Formula, Symmetry, experimental value, Theory, Shear modulus (Hill average) [GPa], Young's modulus (Hill average) [GPa], Elastic constant C11 [GPa], Elastic constant C12 [GPa], Elastic constant C13 [GPa], Elastic constant C33 [GPa]
wurtzite GaN, P63mc, "shear modulus 121 GPa (hexagonal, Voigt average of measured single-crystal stiffnesses), Young's modulus 294 GPa, C11 390 GPa (single crystal, 300 K), C12 145 GPa (single crystal, 300 K), C13 106 GPa (wurtzite), C33 398 GPa (single crystal, 300 K)", GFN1-xTB (tight binding), 52.91, 134.4, 175.4, 64.33, 49.37, 201.2